DFT results

| Formula | Space group | Case | Functional | Remark | Result | lab value |
|---|---|---|---|---|---|---|
| tetragonal TiNi2Al | P4/mmm | - | PET-OMat-S (machine-learned potential) | - | wavenumber of the lowest-lying optical phonon at the Brillouin zone centre (negative if imaginary) 142.3 1/cm | - |
| cubic LiPd2Zn | Fm-3m | - | rMS-RPBEl | - | atomic volume 13.5 Å³ per atom | - |
| tetragonal Y2CoPdC | P4/mmm | - | HSE12s | - | near-Fermi-level density of states (DOS, window half-width ≈ 0.2 eV) 0.359 states/eV per atom | - |
| monoclinic Ge2ZrF8 | C2/m | +0.5% uniaxial strain along [010] | rev-vdW-DF2 | - | theoretical Eg (direct) 4.554 eV | - |
| rhombohedral CS14 | R-3m | at 0.5 GPa | optB88-vdW | - | atomic volume 24.3 Å³ per atom | CS14 (R-3m) at ambient pressure: volume = 25.30 Å³/atom (diffraction) |
| orthorhombic Lu6AsS4 | Cmcm | - | BEEF-vdW | doubtful: it includes the strain energy of another functional's geometry | heat of formation -1.53 eV/atom | - |
| SnW2Se8 | P-3m1 | - | r2SCAN+D3(BJ) | - | heat of formation 0.02 eV/atom | - |
| orthorhombic IrAsTe | Pmn21 | - | MACE-MPA-0 (machine-learned potential) | - | isotropic shear modulus μ (Hill approximation) 75.19 GPa; Hill-averaged Young's modulus 191.3 GPa; Hill-averaged Poisson ratio 0.272; aggregate compressional wave velocity VP 4.812 km s⁻¹; S-wave velocity of the polycrystalline material 2.692 km s⁻¹; ΘD (elastic) 323.1 K | - |
| alpha-cesium lead chloride | - | -1% biaxial strain in the (001) plane | PBEsol | - | density 4.285 g cm⁻³; average nearest-neighbour interatomic distance 3.011 Å; d_min(Cs–first shell) 3.923 Å; maximum first-shell Cs–neighbour separation r_max 3.949 Å; out-of-plane strain ε⊥ for the (001) orientation 0.278 % | unstrained CsPbCl3 (cubic perovskite, Pm-3m): density = 4.168 g/cm³ (323 K, X-ray) |
| monoclinic Fe2CoNiB4 | Pm | Pm order | r2SCAN | - | atomic volume 7.8 Å³ per atom | - |
| monoclinic NaScAs2O7 | C2 | -1% biaxial strain in the (001) plane | HSE06 | - | unit-cell parameter a 6.907 Å; cell parameter along the b axis 8.701 Å; lattice parameter c 4.892 Å; density 3.808 g cm⁻³; average nearest-neighbour interatomic distance 1.767 Å; d_min(As–first shell) 1.666 Å | NaScAs2O7 (C2): a = 6.959, b = 8.712, c = 4.817 Å (single crystal, 293 K, single-crystal X-ray diffraction, on the paper's own axes) |
| Zr4PtCu | I422 | +2% biaxial strain in the (100) plane | BEEF-vdW | - | near-Fermi-level density of states (DOS, window half-width ≈ 0.2 eV) 1.132 states/eV per atom; strain energy Es 5.737 meV/atom; mean in-plane normal stress in the tension-positive convention 2.273 GPa | - |
| monoclinic HfPtSe3Te | Cm | at 1.5 GPa | vdW-DF-C09 | - | near-Fermi-level density of states (DOS, window half-width ≈ 0.2 eV) 0.241 states/eV per atom | - |
| monoclinic Ba2ZnHgO4 | P2/m | - | M06 | - | theoretical Eg (direct) 4.600 eV | - |
| trigonal ordered In0.75Ga0.25N | P3m1 | - | r2SCAN | - | atomic volume 14.6 Å³ per atom | - |
| δ-Al3Ni2 | P-3m1 | - | PET-OMat-S (machine-learned potential) | - | heat of formation -0.61 eV/atom | formation enthalpy = -67.5 kcal/mol (298 K) |
| X2-scandium oxyorthosilicate | - | -0.75% biaxial strain in the (001) plane | rigid-ion Morse (force field) | - | strain energy Es 1.222 meV/atom; mean in-plane normal stress in the tension-positive convention -2.180 GPa | - |
| cubic Li6PO5I | F-43m | +3% biaxial strain in the (001) plane, other dimensions held | PBEsol | - | strain energy Es 8.214 meV/atom; mean in-plane normal stress in the tension-positive convention 3.681 GPa | - |
| MgAuSb | F-43m | -1% biaxial strain in the (001) plane | PBEsol | without LO-TO splitting | maximum zone-center phonon frequency (no LO-TO splitting) 205 1/cm | - |
| C6H6N2O2 | Pna21 | at 4 GPa | rVV10 | doubtful: the cell may not be fully relaxed; without LO-TO splitting | maximum zone-center phonon frequency (no LO-TO splitting) 3355 1/cm | - |
| ReMoTe4 | - | sheet | PBEsol | - | near-Fermi-level density of states (DOS, window half-width ≈ 0.2 eV) 0.395 states/eV per atom | - |
| tetragonal Ba4PbO5 | I4/m | - | PBEsol | - | bulk modulus 81 GPa | - |
| orthorhombic WAlO4 | Immm | at 20 GPa | WC | doubtful: the cells may differ in a second way, such as a distortion that only some of them made, so their differences needn't come from the stated change | near-Fermi-level density of states (DOS, window half-width ≈ 0.4 eV) 0.464 states/eV per atom | - |
| RhSnTe | P21/c | +3% biaxial strain in the (010) plane | r2SCAN | - | theoretical Eg (direct) 0.479 eV | - |
| triclinic C8H9N3O2S2 | P-1 | - | r2SCAN+D3(BJ) | - | theoretical Eg (direct) 2.854 eV | - |
| orthorhombic ScSi2 (scandium disilicide) | Cmcm | +3% shear strain between [010] and [100] | PET-MAD-S 1.6 (machine-learned potential) | - | strain energy Es 4.695 meV/atom; tangential stress 2.919 GPa | - |
| monoclinic Ru2CuAl6 | C2/m | -1.2% uniaxial strain along [100] | r2SCAN | - | unit-cell parameter a 8.839 Å; cell parameter along the b axis 3.145 Å; lattice parameter c 9.481 Å; density 5.752 g cm⁻³; average nearest-neighbour interatomic distance 2.577 Å; d_min(Al–first shell) 2.552 Å | - |
| Ga2B4N3P3 | P3m1 | - | HSE06 | - | atomic volume 11.0 Å³ per atom | - |
| PtMn | P4/mmm | +3% biaxial strain in the (100) plane | r2SCAN | - | atomic volume 15.4 Å³ per atom | unstrained PtMn (P4/mmm): volume = 14.66 Å³/atom (diffraction) |
| tetragonal HfZrZn2Ga4 | I4/mmm | +1% biaxial strain in the (110) plane | PBEsol | - | atomic volume 16.3 Å³ per atom | - |
| orthorhombic La3LuCo4Sn2 | Amm2 | at 1.5 GPa | PBEsol | - | unit-cell parameter a 3.946 Å; cell parameter along the b axis 9.948 Å; lattice parameter c 10.12 Å; density 8.898 g cm⁻³; average nearest-neighbour interatomic distance 2.594 Å; d_min(Sn–first shell) 2.736 Å | - |
| tetragonal RbCo2Se2 | I4/mmm | - | PBEsol+DMFT | - | largest screened d-shell local moment in the paramagnetic phase 0.650 Bohr magnetons; maximum instantaneous local moment of a d shell 1.584 Bohr magnetons; mass enhancement m*/m 1.885 | - |